Within r2SCAN0, SiO2 in Ama2 (pressurized to 8 GPa) is found to have a calculated min. direct gap of 9.367 eV. Experiment gives SiO2 (P42/mnm) at ambient pressure an optical gap of 8.75 eV (single crystal, 290 K, optical absorption threshold). CS2 in Pbcn was studied in EV93, where its hole effective mass m_h* harmonically averaged over directions equals 1.623 m_e. Cr2Mn3Al in P4/mmm ((100) plane strained biaxially by +1.5%, remaining dimensions unchanged) was studied in r²SCAN, where its density of states within about 0.2 eV of the Fermi energy equals 0.511 states/eV per atom, its energy relative to the unstrained structure equals 9.011 meV/atom and its average in-plane stress (σ_xx + σ_yy)/2 (tensile > 0) equals 8.432 GPa. Within PBEsol, Rb2CoF6 in Fm-3m (remark: doubtful) is found to have a volume of 16.4 Å³/atom. As measured, Rb2CoF6 (Fm-3m) has a volume of 16.82 Å³/atom (diffraction). K2HgSe2 in C2/m was studied in r2SCAN0, where its calculated min. direct gap equals 3.567 eV. Within GW (G0W0@HSE06), chalcopyrite ZnSiAs2 ((110) plane strained biaxially by -3.6%, remaining dimensions unchanged) is found to have a calculated min. direct gap of 1.504 eV. In experiments on unstrained ZnSiAs2 (I-42d), the smallest direct gap is 2.12 eV (300 K, reflectance spectra). MnPt3Ni4 in P4/mmm was studied in PET-OMat-S (machine-learned potential) (remark: not the ground state), where its modulus of rigidity (Hill average) equals 77.16 GPa, its VRH-averaged elastic modulus E equals 204.0 GPa, its elastic constant C11 equals 321.5 GPa, its elastic constant C12 equals 122.5 GPa, its elastic constant C13 equals 157.2 GPa and its elastic constant C33 equals 220.7 GPa. CaWSe4 in I41/a was studied in PBEsol, where its formation energy per atom equals -0.62 eV per atom. C24H22N2O4 in P-1 (at 1.5 GPa) was studied in PBEsol+D3, where its calculated energy band gap equals 1.06 eV. Within AM05, Sc4CoAg3 in P4/mmm (+2.4% uniaxial deformation along [001]) is found to have a density of states within about 0.2 eV of the Fermi energy of 0.918 states/eV per atom and a largest local spin magnetic moment μ_spin of 0.000 Bohr magnetons. Within HSE06, RbBaAs in P-62m is found to have a formation energy per atom of -0.74 eV per atom. NiO in R-3m (+1.5% axial strain along [1-100] at fixed cross-section) was studied in PBEsol+SOC, where its net magnetic moment μ equals 0.00 μB/atom.